Computed values

Crystal; Symmetry; Case; Functional; Result; measured
AgCu2Ti; F-43m, No. 216; -; DFT-PBE; E_f 0.07 eV atom⁻¹; -
Ga4C; P-43m, No. 215; P = 4 GPa; PET-OMAD-S (machine-learned potential); cell volume per atom 14.8 A^3/atom; -
Ca2ZnN2; I4/mmm, No. 139; -; DFT-HSE06; theoretical VBM–CBM gap 1.61 eV; optical gap = 1.6 eV (roughly, an indirect gap, at 300 K, by diffuse reflectance, on a polycrystal)
BaSrHf2O6; P4/mmm; +1% uniaxial strain along [001], other dimensions held; DFT-r2SCAN; me* 0.49 mₑ; -